First-principles data

Calculations on Ni$_{2}$PCl (space group P-4m2) with PBE yield a lattice constant a of 3.110 Å, a lattice constant c of 6.592 Å, a density of 4.787 g/cm³ and a mean distance to the nearest neighbour of 2.216 Å.

With PBE+D3(BJ), we obtain for AgSbPCl (space group Amm2) (at p = 4.5 GPa) a lattice constant a of 3.910 Å, a lattice constant b of 3.726 Å, a lattice constant c of 21.86 Å, a density of 6.176 g/cm³, a mean distance to the nearest neighbour of 2.572 Å and a shortest distance from Sb to its first shell of neighbours of 2.616 Å.

Calculations on CoPtNi (space group P3m1) (+0.75% uniaxial strain along [11-20]) with PBEsol yield a lattice constant a of 2.617 Å, a lattice constant c of 6.200 Å, a density of 14.05 g/cm³, a mean distance to the nearest neighbour of 2.481 Å, a shortest distance from Ni to its first shell of neighbours of 2.412 Å and a longest distance from Ni to its first shell of neighbours of 2.648 Å.

With PBE, we obtain for ZrVW (space group Imma) a lattice constant a of 5.310 Å, a lattice constant b of 5.325 Å, a lattice constant c of 7.479 Å, a density of 10.24 g/cm³, a mean distance to the nearest neighbour of 2.802 Å and a shortest distance from Zr to its first shell of neighbours of 3.104 Å.

With PBE, we obtain for NdCoHg4 (space group P21/m) a lattice constant a of 4.322 Å, a lattice constant b of 7.772 Å, a lattice constant c of 8.461 Å and a β of the conventional cell of 104.6 °.

Calculations on MnNF (space group Pmn21) (-2% uniaxial strain along [001]) with PBEsol yield a lattice constant a of 2.860 Å, a lattice constant b of 9.681 Å, a lattice constant c of 4.504 Å, a density of 4.685 g/cm³, a mean distance to the nearest neighbour of 1.845 Å and a shortest distance from F to its first shell of neighbours of 1.947 Å.

With LDA, we obtain for Si2GeSn (space group P3m1) (-3% uniaxial strain along [11-20]) a lattice constant a of 4.035 Å, a lattice constant c of 13.39 Å, a density of 4.442 g/cm³, a mean distance to the nearest neighbour of 2.413 Å, a shortest distance from Ge to its first shell of neighbours of 2.366 Å and a longest distance from Ge to its first shell of neighbours of 2.624 Å.

Calculations on InGaO3 (space group I4/mcm) with PBEsol yield a lattice constant a of 5.440 Å, a lattice constant c of 7.315 Å, a density of 7.136 g/cm³ and a mean distance to the nearest neighbour of 1.989 Å.

With r2SCAN+D3(BJ), we obtain for Mo4Se3Te5 (space group Pm) a lattice constant a of 6.162 Å, a lattice constant b of 3.418 Å, a lattice constant c of 13.59 Å, a density of 7.309 g/cm³, a mean distance to the nearest neighbour of 2.643 Å and a β of the conventional cell of 92.55 °.

With r2SCAN, we obtain for ordered Sn$_{0.25}$Ge$_{0.5}$Si$_{0.25}$O$_{2}$ (space group C2/m) (-0.5% isotropic strain within the (001) plane) a lattice constant a of 8.738 Å, a lattice constant b of 5.823 Å, a lattice constant c of 4.494 Å, a density of 6.103 g/cm³, a mean distance to the nearest neighbour of 1.838 Å and a shortest distance from O to its first shell of neighbours of 1.767 Å.

Experimentally, MnS (Fm-3m) has a = 5.224 Å (NaCl type). Calculations on alpha-manganous sulfide (space group Fm-3m) with PBE (remark: not the ground state) yield a lattice constant a of 5.083 Å.

With rev-vdW-DF2, we obtain for ZnGeO2 (space group C2/m) (at 3 GPa) a lattice constant a of 4.386 Å, a lattice constant b of 4.245 Å, a lattice constant c of 9.955 Å, a density of 6.096 g/cm³, a mean distance to the nearest neighbour of 2.038 Å and a shortest distance from Zn to its first shell of neighbours of 2.100 Å.

Calculations on InLiO (space group P4$_{2}$22) (at p = 8 GPa) with PBE yield a lattice constant a of 6.101 Å, a lattice constant c of 4.899 Å, a density of 5.019 g/cm³, a mean distance to the nearest neighbour of 1.898 Å, a shortest distance from In to its first shell of neighbours of 2.220 Å and a longest distance from In to its first shell of neighbours of 2.220 Å.

With PBE+U, we obtain for CdCoAs2O7 (space group C2/c) a lattice constant a of 14.10 Å, a lattice constant b of 5.330 Å, a lattice constant c of 9.285 Å and a β of the conventional cell of 99.10 °.

In experiments on Nd3CoGe2 (Pnma), a = 11.856, b = 4.27, c = 11.36 Å (polycrystal, 300 K, powder X-ray diffraction, on the paper's own axes). With PBE, we obtain for Nd$_{3}$CoGe$_{2}$ (space group Pnma) a lattice constant a of 11.95 Å, a lattice constant b of 4.242 Å and a lattice constant c of 11.56 Å.

With PBE+D3(BJ), we obtain for ordered GaTe$_{0.25}$Se$_{0.5}$S$_{0.25}$ (space group R3m) (+1.5% isotropic strain within the (0001) plane) a lattice constant a of 3.871 Å, a lattice constant c of 46.97 Å, a density of 4.874 g/cm³, a mean distance to the nearest neighbour of 2.478 Å, a shortest distance from Ga to its first shell of neighbours of 2.431 Å and a longest distance from Ga to its first shell of neighbours of 2.622 Å.

With PBE, we obtain for Ga$_{2}$LuAlO$_{6}$ (space group R3) (uniaxial strain ε = +2% along [0001]) a lattice constant a of 5.166 Å, a lattice constant c of 13.85 Å, a density of 6.805 g/cm³, a mean distance to the nearest neighbour of 1.961 Å, a shortest distance from Lu to its first shell of neighbours of 2.152 Å and a longest distance from Lu to its first shell of neighbours of 2.340 Å.

Measurements on SrNbO3 (Pm-3m) find a = 4.02 Å (cubic perovskite). With PBE, we obtain for cubic SrNbO$_{3}$ a lattice constant a of 4.056 Å, a density of 5.688 g/cm³, a mean distance to the nearest neighbour of 2.196 Å, a shortest distance from Sr to its first shell of neighbours of 2.868 Å and a longest distance from Sr to its first shell of neighbours of 2.868 Å.

With PBEsol, we obtain for Pd$_{3}$Ru$_{2}$PtSi$_{3}$ (space group Amm2) a lattice constant a of 3.687 Å, a lattice constant b of 10.72 Å, a lattice constant c of 6.339 Å, a density of 10.62 g/cm³, a mean distance to the nearest neighbour of 2.406 Å and a shortest distance from Pt to its first shell of neighbours of 2.360 Å.

Measurements on Sr2GaSbO6 (Fm-3m) find a = 7.892 Å (cubic). Measurements on Sr2GaSbO6 (tetragonal, I4/m) find a density of 6.22 g/cm³. With PBEsol, we obtain for Sr$_{2}$GaSbO$_{6}$ (space group Fm-3m) a lattice constant a of 7.881 Å, a density of 6.278 g/cm³, a mean distance to the nearest neighbour of 2.130 Å, a shortest distance from O to its first shell of neighbours of 1.965 Å and a longest distance from O to its first shell of neighbours of 1.976 Å.

With r2SCAN, we obtain for MgLaLuO$_{4}$ (space group I4mm) (at p = 9 GPa) a lattice constant a of 3.744 Å, a lattice constant c of 11.90 Å, a density of 8.007 g/cm³, a mean distance to the nearest neighbour of 2.030 Å, a shortest distance from O to its first shell of neighbours of 1.873 Å and a longest distance from O to its first shell of neighbours of 2.250 Å.

With LDA, we obtain for ordered Sc$_{0.75}$In$_{0.25}$N (space group Pm-3m) (at p = 20 GPa) a lattice constant a of 4.365 Å, a density of 6.105 g/cm³, a mean distance to the nearest neighbour of 2.182 Å, a shortest distance from N to its first shell of neighbours of 2.182 Å, a longest distance from N to its first shell of neighbours of 2.182 Å and a change in volume of -7.463 %.

With PBEsol, we obtain for ordered Ta$_{0.2}$Nb$_{0.8}$N (space group P-6m2) (+1.5% isotropic strain within the (0001) plane) a lattice constant a of 2.976 Å, a lattice constant c of 14.22 Å, a density of 9.476 g/cm³, a mean distance to the nearest neighbour of 2.228 Å, a shortest distance from Nb to its first shell of neighbours of 2.229 Å and a longest distance from Nb to its first shell of neighbours of 2.237 Å.

With rev-vdW-DF2, we obtain for ordered GeS$_{0.125}$Se$_{0.375}$Te$_{0.5}$ (space group Pm) (uniaxial strain ε = +0.8% along [010]) a lattice constant a of 8.712 Å, a lattice constant b of 4.086 Å, a lattice constant c of 11.61 Å, a density of 5.465 g/cm³, a mean distance to the nearest neighbour of 2.628 Å and a shortest distance from S to its first shell of neighbours of 2.415 Å.

With PBE+U, we obtain for RbGaCrO$_{4}$ (space group Imm2) a lattice constant a of 5.775 Å, a lattice constant b of 8.888 Å and a lattice constant c of 9.867 Å.

Calculations on Na$_{3}$Cr$_{2}$Co$_{2}$O$_{8}$ (space group Pmmn) with PBE+U yield a lattice constant a of 2.942 Å, a lattice constant b of 11.02 Å and a lattice constant c of 10.06 Å.

Calculations on Ba$_{2}$SbNbTe$_{6}$ (space group P-3m1) (at p = 1 GPa) with PBEsol yield a lattice constant a of 7.497 Å, a lattice constant c of 6.637 Å, a density of 6.450 g/cm³, a mean distance to the nearest neighbour of 3.013 Å, a shortest distance from Te to its first shell of neighbours of 2.813 Å and a longest distance from Te to its first shell of neighbours of 2.924 Å.

Calculations on Sr$_{5}$V$_{2}$SbO$_{10}$ (space group Cm) with PBE+U yield a lattice constant a of 7.818 Å, a lattice constant b of 7.782 Å, a lattice constant c of 9.652 Å and a β of the conventional cell of 113.9 °.

With r2SCAN+D3(BJ), we obtain for Bi$_{2}$Se (space group P-3m1) a lattice constant a of 4.199 Å, a lattice constant c of 24.25 Å, a density of 8.911 g/cm³, a mean distance to the nearest neighbour of 3.001 Å, a shortest distance from Bi to its first shell of neighbours of 2.934 Å and a longest distance from Bi to its first shell of neighbours of 3.421 Å.

With PBEsol, we obtain for ordered Cd$_{0.5}$Zn$_{0.5}$Se (space group P3m1) a lattice constant a of 4.126 Å, a lattice constant c of 6.838 Å, a density of 5.530 g/cm³ and a mean distance to the nearest neighbour of 2.492 Å.

Calculations on Au$_{3}$Ag$_{2}$In$_{2}$Sn$_{2}$ (space group Imm2) (-2.25% isotropic strain within the (100) plane) with PBE yield a lattice constant a of 4.731 Å, a lattice constant b of 4.580 Å, a lattice constant c of 19.40 Å, a density of 10.06 g/cm³, a mean distance to the nearest neighbour of 2.801 Å and a shortest distance from Au to its first shell of neighbours of 2.787 Å.

Calculations on HfPtSe4 (space group P2/m) with PBE+D3(BJ) yield a lattice constant a of 5.881 Å, a lattice constant b of 3.740 Å, a lattice constant c of 6.112 Å, a density of 8.522 g/cm³, a mean distance to the nearest neighbour of 2.575 Å and a β of the conventional cell of 92.17 °.